DFT results

| crystal | symmetry | measured | method | result |
|---|---|---|---|---|
| ZrNbHgC | P-3m1 | - | r²SCAN | calculated VBM–CBM gap 0.00 eV |
| Sr3CoIrO6 | R-3c | - | r²SCAN | K0 122 GPa |
| scheelite-type AgReO4 | - | formation enthalpy -736.4 kJ/mol | r²SCAN | heat of formation -1.41 eV per atom |
| CeRu2Si2 | I4/mmm | - | r2SCAN+rVV10 | largest principal plasma frequency 4.28 eV; range of the plasma energy ħω_p over all directions (highest minus lowest) 1.58 eV |